First-principles data

ScInN₂ [P4̄m2]
functional: PET-MAD-S 1.6 (machine-learned potential)
bulk elastic modulus: 135 GPa

bcc V, (001) plane strained biaxially by +1%
functional: MEAM (force field)
energy relative to the unstrained structure: 1.973 meV per atom
mean biaxial stress (tension positive): 2.259 GPa

L12 MgAg₃, (001) biaxial strain, ε_∥ = -2.4%, ε_⊥ = 0
functional: PBEsol
average DOS within approximately ±0.2 eV of the Fermi level: 0.272 states/eV per atom
Fermi-surface average of v_F: 12.20 10⁵ m/s
Drude ħω_p (rms average over x, y and z): 8.774 eV
intraband plasma frequency ω_p (E ∥ ab): 8.702 eV
Drude plasma energy ħω_p along the c axis: 8.918 eV
bulk resistivity × MFP, directional mean: 8.312 10⁻¹⁶ Ω m²

Ba [I4/mmm]
functional: PBEsol
V/N: 58.2 Å3/atom
expt.: Ba (Im-3m): volume 63.44 Å³/atom (300 K, diffraction)

Al2BSb3 [P3m1]
functional: LDA
average DOS within approximately ±0.2 eV of the Fermi level: 0.036 states/eV per atom

MgCdS₂ [P4̄m2]
functional: PBEsol
theoretical density: 3.543 g/cm³
mean distance to the closest neighbouring atom: 2.465 angstrom
a-axis length: 4.068 angstrom
unit cell dimension c: 5.688 angstrom
mean distance between the sulfur site and the 4 closest atoms: 2.482 angstrom

CsCl-type LiAg [Pm-3m]
functional: PBEsol
remark: without LO-TO splitting
highest phonon wavenumber at q = 0 (without LO–TO splitting): 343 cm-1

2H-SnS₂, (0001) plane strained biaxially by -1%
functional: PBE+D3
electron effective mass: 0.37 m₀